Computed values

Measurements on NiSi (Pnma) find a volume of 12.10 Å³/atom (diffraction). According to PBEsol, MnP-type NiSi has an atomic volume of 11.8 Å³/atom.

At the LAK level, K₄CdSb₂ (R3̄m, no. 166) shows an atomic volume of 46.1 Å³/atom.

At the PET-OMat-S (machine-learned potential) level, AgAl3 (Cmmm) shows an atomic volume of 16.8 Å³/atom.

Experimentally, NbC (Fm-3m) has a volume of 11.16 Å³/atom (diffraction). According to MACE-MPA-0 (machine-learned potential), rock-salt NbC (Fm-3m) has an atomic volume of 11.4 Å³/atom.

In experiments on unstrained Mg3Sb2 (P-3m1), the volume is 26.18 Å³/atom (diffraction). At the PBEsol level, alpha-Mg₃Sb₂ (-0.5% uniaxial strain along [11-20]) shows an atomic volume of 25.8 Å³/atom.

At the PBE level, TiCoCuAl (P4mm, no. 99) shows an atomic volume of 13.2 Å³/atom.

According to PBEsol, Be₄TeSe₃ (P4̄3m, no. 215) has an atomic volume of 18.2 Å³/atom.

According to PBEsol, B2 CaCd (Pm-3m) has an atomic volume of 26.8 Å³/atom.

At the PBEsol level, Ni₂GeSi (Pmm2, no. 25) shows an atomic volume of 12.0 Å³/atom.

According to rVV10, HfVN₂ (R3m, no. 160) has an atomic volume of 13.2 Å³/atom.

In the lab, unstrained BaSe (Fm-3m) shows a volume of 35.94 Å³/atom (diffraction). At the SCAN level, NaCl-type BaSe (-1% biaxial strain in the (001) plane) shows an atomic volume of 36.2 Å³/atom.

According to PET-MAD-S 1.6 (machine-learned potential), AlBPSb (P3m1, no. 156) (at 3 GPa) has an atomic volume of 18.9 Å³/atom.

At the TPSS level, Sc₂InN₃ (P3̄m1, no. 164) shows an atomic volume of 11.9 Å³/atom.

According to PBE, Ru5Pt (R32) has an atomic volume of 14.0 Å³/atom.

Experimentally, Ni3S2 (R32) has a volume of 13.60 Å³/atom (diffraction). At the PET-OMAD-S (machine-learned potential) level, heazlewoodite (Ni₃S₂) shows an atomic volume of 12.8 Å³/atom.

Experiment gives BPO4 (I-4) a volume of 10.38 Å³/atom (diffraction). According to PBEsol, cristobalite-type BPO₄ (I4̄, no. 82) has an atomic volume of 10.7 Å³/atom.

Experiment gives InP (F-43m) a volume of 25.41 Å³/atom (diffraction). According to PBEsol, zincblende InP (F4̄3m, no. 216) has an atomic volume of 25.3 Å³/atom.

As measured, unstrained KNbO3 (P4mm) has a volume of 12.98 Å³/atom (diffraction). At the RPBE level, rhombohedral KNbO₃ (R3m, no. 160) (-1.5% biaxial strain in the (0001) plane) shows an atomic volume of 13.6 Å³/atom.

Measurements on MoB2 (P6/mmm) find a volume of 8.14 Å³/atom (diffraction). At the MACE-MPA-0 (machine-learned potential) level, α-MoB₂ (P6/mmm, no. 191) shows an atomic volume of 8.8 Å³/atom.

At the r2SCAN level, B2NP (P-4m2) (-1.5% biaxial strain in the (001) plane) shows an atomic volume of 8.4 Å³/atom.

At the LDA level, B₃AlP₄ (P3m1, no. 156) shows an atomic volume of 13.2 Å³/atom.

At the LDA level, γ-TiAl shows an atomic volume of 15.3 Å³/atom.

At the PBE level, C15 YAl₂ shows an atomic volume of 20.3 Å³/atom.

Measurements on unstrained SiO2 (P3221) find a volume of 12.56 Å³/atom (diffraction). At the PBE level, α-quartz SiO₂ (+0.5% biaxial strain in the (0001) plane) shows an atomic volume of 13.5 Å³/atom.